First-principles data

formula	symmetry	case	method	remark	result	experiment
W3Ta2Si10(105)	I4/mmm	-	DFT-r2SCAN	-	work function 5.06 eV	-
β-HgS	-	start: r²SCAN	G0W0's levels and their symmetry (from r2SCAN, with HSE06's spin-orbit coupling)	-	margin of the class by G0W0 0.07 eV; inversion energy by G0W0 (negative if inverted) 0.07 eV	-
Sc3ON2	Immm	-	r2SCAN, from the optical spectrum	-	plasma energy of the free electrons 5.22 eV	-
BeCaGe	P6_3/mmc	-	DFT-r2SCAN	-	rise of the highest Raman-active line for 1% of linear compression 18.9 cm⁻¹	-
BiLi2Na	Fm-3m	temperature: 300, bands: hse06, carriers: electrons, doping: 19	AMSET without the carriers' screening of phonons (r2SCAN's bands fitted to HSE06's, with spin-orbit coupling)	-	Seebeck coefficient with 10¹⁹ electrons per cm³ at 300 K by AMSET -220 μV/K; peak power factor with electrons at 300 K by AMSET 10.3 μW/(cm K²); peak power factor with electrons at 300 K by AMSET along the best axis 10.3 μW/(cm K²); ratio of the best axis's peak power factor with electrons at 300 K by AMSET to the worst axis's at that doping 1.0; peak figure of merit with electrons at 300 K for an assumed lattice 0.24	-
CaTl2SiO4	C222_1	-	r2SCAN+rVV10	-	energy of formation -2.26 eV per atom	-
TiRuIrAl	F-43m	(110) surface	DFT-r2SCAN	-	work function 4.61 eV	-
Be2ZnO3	Cmc2_1	-	DFT-r2SCAN	-	shear modulus 110 GPa; Young's modulus 279 GPa	-
FeBa2O4	I4/mmm	-	DFT-r2SCAN	-	shear modulus 47 GPa; Young's modulus 123 GPa	-
Pb2BaF6	P-3m1	-	DFT-HSE06	-	theoretical band gap 6.06 eV	-
Ba2NbO4	P4/mmm	-	DFT-r2SCAN	-	bulk modulus 127 GPa	-
ordered CdSb0.75As0.25	Pc	-	r2SCAN+rVV10	-	shear modulus 22 GPa; Young's modulus 59 GPa	-
Bi3Zn8Sb13	P1	temperature: 600, bands: hse06, carriers: electrons, doping: 19	strained cells' stresses (r2SCAN+rVV10)	-	longitudinal modulus, as AMSET was given it 75 GPa	-
AgCaTeF	P4/nmm	-	r2SCAN with the gap of HSE06, with independent particles	-	highest principal refractive index at 633 nm 2.76	-
NbSc4P5	P6_3/mmc	-	DFT-r2SCAN	-	volume 18.1 Å³ per atom	-
ilmenite-type MnNiO3	-	start: r²SCAN	G0W0@r2SCAN	-	band gap by G0W0 from r2SCAN 2.42 eV; least direct gap within one spin by G0W0 from r2SCAN 2.48 eV; splitting of the conduction edge between the spins by G0W0 from r2SCAN 0.10 eV; splitting of the valence edge between the spins by G0W0 from r2SCAN 0.28 eV	MnNiO3 (rhombohedral, R-3): band gap 2.2 eV (nanostructure, UV-visible absorption)
Si15C12N4	I-43m	-	DFT-r2SCAN	-	bulk modulus 216 GPa	-
GaBa3N3	P2_1/c	temperature: 900, bands: hse06, carriers: electrons, doping: 19	strained cells' stresses (r2SCAN)	-	longitudinal modulus, as AMSET was given it 96 GPa	-
Mo2O11P2	Fmm2	temperature: 300	Boltzmann equation in r2SCAN	-	mean lattice thermal conductivity at 300 K by the Boltzmann equation in r2SCAN 1.85 W/(m K); lattice thermal conductivity in its worst direction at 300 K by the Boltzmann equation in r2SCAN 1.29 W/(m K); ratio of the best direction's lattice thermal conductivity to the worst's at 300 K by the Boltzmann equation in r2SCAN 2.19; mean width of the phonons, as a share of their frequency, at 300 K by the Boltzmann equation in r2SCAN 5.68 %; share of the lattice thermal conductivity that is tunnelling between modes at 300 K by the Boltzmann equation in r2SCAN 29.41 %	-
As2TeO8	P2_1/c	-	r2SCAN+rVV10	-	theoretical band gap 2.29 eV	-
ordered Hf1.5Zr0.5NbAl(012)	Pm	-	DFT-r2SCAN	-	surface energy 1.96 J/m²	-
Be2SiO4	I-42d	-	DFT-HSE06	-	theoretical least direct gap 8.12 eV	Be2SiO4 (R-3): band gap 8.5 eV (single crystal, 300 K, estimate from VUV reflection and luminescence excitation spectra)
InGeSiP	Pmm2	-	r2SCAN+rVV10	without LO-TO splitting	top optical phonon 447 cm⁻¹	-
K3Ta3O12B2	P-62m	-	DFT-r2SCAN	-	energy of formation -2.87 eV per atom	-